Calculated properties

* tetragonal Cl4Na2Ni (I41/amd, No. 141), FM state: HSE06 hybrid DFT calculated E_gap 0.00 eV
* CdZnSSe (Pmm2), at 1.5 GPa: GLLB-SC calculated E_gap 2.12 eV; vs observed: Cd0.5Zn0.5S0.5Se0.5 (wurtzite, P63mc): band gap 2.43 eV (film, 300 K, optical transmission)
* TiVMoSi6 (P2): WC calculated E_gap 0.00 eV
* trigonal Al2N3Sc (P3m1, No. 156): r2SCAN meta-GGA calculated E_gap 3.41 eV
* TiPtS2Se2 (P3m1): optB88-vdW calculated E_gap 0.00 eV
* triclinic O8Ti3Zr (P1, No. 1), (001) plane strained biaxially by -0.5%: GGA-PBE calculated E_gap 2.31 eV
* monoclinic Ge2PdPt3Si2 (Pm, No. 6): r2SCAN meta-GGA calculated E_gap 0.00 eV
* wurtzite AlSb (P63mc, No. 186): GGA-PBE calculated E_gap 0.95 eV; vs observed: AlSb (F-43m): band gap 1.6 eV (300 K)
* tetragonal NSiTa2 (P4/mmm, No. 123): TPSS calculated E_gap 0.00 eV
* orthorhombic KO3PdY (Imm2, No. 44): HSE06 hybrid DFT calculated E_gap 2.58 eV
* cubic Al3Rh (Pm-3m, No. 221), -1% uniaxial deformation along [111]: revTPSS calculated E_gap 0.00 eV
* trigonal SSeZn2 (P3m1, No. 156), (0001) plane strained biaxially by +2.25%: GGA-PBEsol calculated E_gap 1.44 eV
* tetragonal Ge2Ru2Th (I4/mmm, No. 139): r2SCAN meta-GGA calculated E_gap 0.00 eV
* monoclinic AlN4Sc3 (Cm, No. 8), lattice fixed to that of Ga3AlN4: r2SCAN+rVV10 calculated E_gap 3.44 eV
* hexagonal Al2InN3 (P63mc, No. 186), strained +3.38% in shear between [1-100] and [0001]: HSE06@PBE calculated E_gap 2.43 eV
* orthorhombic GaIn2P3 (Imm2, No. 44), strained +3.38% in shear between [010] and [100]: PBE+SOC calculated E_gap 0.86 eV
* trigonal S4Se2Sn3 (P-3m1, No. 164), (0001) in-plane biaxial strain of +1.5%, no out-of-plane cell relaxation: B3LYP calculated E_gap 1.97 eV
* monoclinic Al3BN6Sc2 (Cm, No. 8): r2SCAN meta-GGA calculated E_gap 3.31 eV
* α2-AlTi3, strained +2.4% in shear between [0001] and [1-100]: HSEsol calculated E_gap 0.00 eV; vs observed: unstrained AlTi3 (P63/mmc): band gap 0 eV (metallic, no gap)
* hexagonal GeSn (P63mc, No. 186), at 6 GPa: GGA-PBE calculated E_gap 0.00 eV
* orthorhombic BaSeTe (Fmmm, No. 69), (010) plane strained biaxially by +0.5%: GLLB-SC calculated E_gap 1.10 eV
* Sc2In2AlN5 (Cm): HSEsol calculated E_gap 3.05 eV
* trigonal CdSSe2Zn2 (P3m1, No. 156): r2SCAN meta-GGA calculated E_gap 1.68 eV
* InAl2P3 (P3m1), on the lattice of InAl2As3: PBE+D3(BJ) calculated E_gap 1.27 eV
* cubic HfSe8Zr3 (P-43m, No. 215), at 0.5 GPa: GFN1-xTB (tight binding) calculated E_gap 0.43 eV
* cubic Co4NbTi (F-43m, No. 216): LAK calculated E_gap 0.00 eV
* tetragonal BaO2 (I4/mmm, No. 139), strained +1.8% in shear between [001] and [100]: GGA-PBE calculated E_gap 2.34 eV
* tetragonal InLaMgO4 (I4mm, No. 107): TPSS calculated E_gap 1.67 eV
* cubic N2W (Fd-3m, No. 227), +3% uniaxial deformation along [001]: GW (G₀W₀@PBE) calculated E_gap 0.78 eV
* tetragonal AgZr2 (I4/mmm, No. 139), at 1.5 GPa: WC calculated E_gap 0.00 eV
* tetragonal AlO4V (P-421m, No. 113): GGA-PBEsol calculated E_gap 0.91 eV
* triclinic HfO8Zr3 (P1, No. 1), +3% uniaxial deformation along [001]: HSE06@PBE calculated E_gap 5.75 eV